DFT results

PET-OMat-S (machine-learned potential) predicts that KSn2BiF2 in P-6m2 (at 2 GPa) has a mean atomic volume of 22 A^3/atom.

DFT (r2SCAN) predicts that IrSi2 in Fm-3m (-1.2% uniaxial strain along [001]) has a mean atomic volume of 15 A^3/atom.

DFT (r2SCAN) predicts that pyrochlore Lu2Ti2O7 in Fd-3m has a mean atomic volume of 11 A^3/atom.

PET-OMat-S (machine-learned potential) gives MgCuO2 in P-6m2 (under biaxial strain of +2% in the (0001) plane) a mean atomic volume of 11 A^3/atom.

SevenNet-l3i5 (machine-learned potential) predicts that Hf3ZrSe8 in P-42m has a mean atomic volume of 24 A^3/atom.

DFT (PBE) gives LiV2O4 in P21/m a mean atomic volume of 11 A^3/atom. When LiV2O4 (Fd-3m) is measured, the volume is 10.00 Å³/atom (295 K, diffraction).

DFT (r2SCAN) gives matlockite-type BaFCl in P4/nmm a mean atomic volume of 23 A^3/atom. As measured, it has a volume of 23.56 Å³/atom (diffraction).

PBE+D3(BJ) gives Sc2Sb2SeTe5 in Cm a mean atomic volume of 27 A^3/atom.

DFT (PBEsol) gives Pd5CdSe in P4/mmm a mean atomic volume of 16 A^3/atom.

PET-OMat-S (machine-learned potential) predicts that Re3B in Cmcm (at 3 GPa) has a mean atomic volume of 12 A^3/atom. In the lab, Re3B (Cmcm) at ambient pressure shows a volume of 12.21 Å³/atom (diffraction).

PET-OMat-S (machine-learned potential) predicts that B2NP in P3m1 has a mean atomic volume of 9 A^3/atom.

DFT (r2SCAN) gives cubic perovskite CaTiO3 (initial space group: Pm-3m) a mean atomic volume of 11 A^3/atom. When CaTiO3 (Pnma) is measured, the volume is 11.18 Å³/atom (298 K, diffraction).

SevenNet-l3i5 (machine-learned potential) gives CrWN2 in P-3m1 (-2% axial strain in the [0001] direction) a mean atomic volume of 9 A^3/atom.

rigid-ion Morse (force field) predicts that ZrO2 in P42/nmc (-1% uniaxial strain along [001]) (remark: doubtful) has a mean atomic volume of 11 A^3/atom. When unstrained ZrO2 (P42/nmc) is measured, the volume is 11.13 Å³/atom (diffraction).

SevenNet-l3i5 (machine-learned potential) predicts that Zn6WTeN8 in Pm (+1.2% axial strain in the [001] direction) has a mean atomic volume of 13 A^3/atom.

DFT (PBEsol) gives PtNiGe2 in P2_1/c a mean atomic volume of 15 A^3/atom.

MEAM (force field) predicts that L10 CuNi in P4/mmm (+3% uniaxial strain along [100]) has a mean atomic volume of 11 A^3/atom.

MACE-MPA-0 (machine-learned potential) predicts that HfZr2MoC2N2 in Cm (under biaxial strain of +2.25% in the (001) plane) has a mean atomic volume of 13 A^3/atom.

DFT (LDA) gives AgNO3 in R3m a mean atomic volume of 11 A^3/atom. When AgNO3 (Pbca) is measured, the volume is 12.97 Å³/atom (diffraction).

DFT (r2SCAN) gives A15 Nb3Pt in Pm-3n (-1% biaxial strain in the (001) plane) a mean atomic volume of 17 A^3/atom. When unstrained Nb3Pt (Pm-3n) is measured, the volume is 17.16 Å³/atom (diffraction).

SevenNet-l3i5 (machine-learned potential) gives Cr5P4I4 in P3m1 (under biaxial strain of +1% in the (0001) plane) a mean atomic volume of 24 A^3/atom.

DFT (LDA) gives Ca2CuO2Cl2 in I4/mmm (under biaxial strain of -1% in the (001) plane) a mean atomic volume of 15 A^3/atom. When unstrained Ca2CuO2Cl2 (I4/mmm) is measured, the volume is 15.99 Å³/atom (diffraction).

DFT (PBEsol) gives Ti2ZnSn in Pmmm (at 4.5 GPa) a mean atomic volume of 16 A^3/atom.

MACE-MPA-0 (machine-learned potential) gives monoclinic Li2SO4 (-2.25% axial strain in the [010] direction) a mean atomic volume of 12 A^3/atom. Experiment gives unstrained Li2SO4 (P21/c) a volume of 11.70 Å³/atom (diffraction).

SCAN gives CSi3 in P-4m2 a mean atomic volume of 15 A^3/atom.

MACE-MPA-0 (machine-learned potential) predicts that HfTiNb2N4 in P2/m (under biaxial strain of -1.5% in the (001) plane) has a mean atomic volume of 11 A^3/atom.

DFT (r2SCAN) predicts that PbZnSnSe4 in I-4 has a mean atomic volume of 31 A^3/atom.

PET-MAD-S 1.6 (machine-learned potential) predicts that rock salt NaBr (under biaxial strain of -0.75% in the (111) plane) has a mean atomic volume of 26 A^3/atom. In the lab, unstrained NaBr (Fm-3m) shows a volume of 26.64 Å³/atom (diffraction).

DFT (PBE) predicts that Sc2InN3 in P-3m1 has a mean atomic volume of 12 A^3/atom.

LAK predicts that B1 PbSe (under biaxial strain of +1% in the (111) plane) has a mean atomic volume of 32 A^3/atom. Measurements on unstrained PbSe (Fm-3m) find a volume of 28.71 Å³/atom (diffraction).

DFT (PBEsol) predicts that Ga4Sb3P in P-43m has a mean atomic volume of 26 A^3/atom.

DFT (PBE) gives delafossite CuAlO2 in R-3m a mean atomic volume of 10 A^3/atom. In the lab, it shows a volume of 10.04 Å³/atom (diffraction).